First-principles data

Cs2Ni3S4 (P63/mmc)
functional: r2SCAN+rVV10
volume: 24 Å³ per atom

NaPtRhZn3 (P6/mmm)
functional: DFT-r2SCAN
volume: 17 Å³ per atom

Ba2F2Te (I4/mmm)
functional: r2SCANh
volume: 27 Å³ per atom

CRe3V (P63/mmc)
functional: DFT-r2SCAN
volume: 13 Å³ per atom

F4KTl (I41/a)
functional: DFT-r2SCAN
volume: 16 Å³ per atom

Ca(OH)Cl (P63mc)
functional: optB86b-vdW
volume: 16 Å³ per atom

Cs2O2Pb (P-1)
functional: r2SCAN+rVV10
volume: 28 Å³ per atom

BrI2PZn3 (Pm)
functional: HSEsol
volume: 28 Å³ per atom

KLaCrRuO6 (F-43m)
functional: DFT-r2SCAN
volume: 12 Å³ per atom

CsIrS2 (R-3m)
functional: r2SCAN+rVV10
volume: 22 Å³ per atom

AuGe2Pt3Tb2 (P21), spin-restricted
functional: DFT-PBE
volume: 19 Å³ per atom

InKSc2Se4 (C2/m)
functional: r2SCAN+rVV10
volume: 25 Å³ per atom

CaIrO3 (Cmcm), spin-restricted
functional: DFT-r2SCAN
volume: 11 Å³ per atom
measured: CaIrO3 (Cmcm): volume = 11.34 Å³/atom (diffraction)

F6Sn2Zn (R3)
functional: HSE06+D3
volume: 17 Å³ per atom

MnSiF7 (P21)
functional: r2SCAN+U+rVV10
volume: 13 Å³ per atom

Ca2P2S6 (P21/c)
functional: DFT-r2SCAN
volume: 22 Å³ per atom

Be2PtZr (Cmcm), spin-restricted
functional: DFT-r2SCAN
volume: 14 Å³ per atom

AlO9P3 (R32)
functional: r2SCAN+rVV10
volume: 15 Å³ per atom
measured: AlO9P3 (P21/c): volume = 13.98 Å³/atom (296 K, diffraction)

K2P2Pt (Cmcm)
functional: DFT-PBE
volume: 27 Å³ per atom

Al2Be10C5N2 (R3m)
functional: DFT-r2SCAN
volume: 8 Å³ per atom

Li5O6Os (C2/m)
functional: DFT-r2SCAN
volume: 9 Å³ per atom

HfVMn2 (Fm-3m)
functional: DFT-PBEsol
volume: 13 Å³ per atom

Ir2V (Immm)
functional: DFT-PBE
volume: 14 Å³ per atom

Cs2F6NaTi (C2/m)
functional: r2SCAN+U
volume: 18 Å³ per atom
measured: Cs2F6NaTi (P-3m1): volume = 17.47 Å³/atom (diffraction)